Calculations on the (100) facet of ferroelectric orthorhombic ZrO₂ (13.3 Å thick layer) with r2SCAN yield an ionization potential (IP) of 7.54 eV.

With SCAN, we obtain for an ultrathin sheet of 1T-TiSe₂ (4-layer) an electronic density of states near the Fermi level (within about 0.2 eV) of 0.227 states/eV per atom.

With LDA, we obtain for rhombohedral LaRbF₄ (space group R3̄m) (remark: doubtful) an average electron effective mass of 0.53 m_e.

Calculations on O incorporated on the N sublattice (5-fold site) in tetragonal Ta₄N₅ (space group I4/m) (1 out of 20) with PBEsol yield a substitution energy of -1.30 eV.

With r2SCAN, we obtain for Sn incorporated on the In sublattice (site 3 of 3) in orthorhombic AlGa₂In₅Sb₈ (space group Amm2) (10% Sn doping) a unit-cell parameter a of 4.544 Å, a unit-cell parameter b of 18.15 Å, a c-axis length of 12.85 Å, an average distance from the dopant site to its 4 nearest neighbors of 2.866 Å and an atomic volume change ΔΩ/Ω0 of 1.039 %.

With TPSS, we obtain for the (0001) facet of quartz (SiO₂) (space group P3₂21) (9.1 Å thick layer) a conduction band minimum below the vacuum level of 4.43 eV. As measured, SiO2 (amorphous) has an electron affinity of 0.9 eV (298 K).

With LDA, we obtain for the neutral Ga vacancy (site 2 of 2) in triclinic AlGaP₂ (space group P1) (32-site supercell, all Δμ = 0 relative to the elemental phases) (remark: doubtful: it includes the strain energy of another functional's geometry) an E_form of 4.74 eV.

Calculations on an ultrathin sheet of orthorhombic GeS (1 monolayer) with HSE06@PBE yield a calculated direct band gap of 2.463 eV. As measured, bulk GeS (Pnma) has a smallest direct gap of 1.6 eV (single crystal, room-temperature absorption).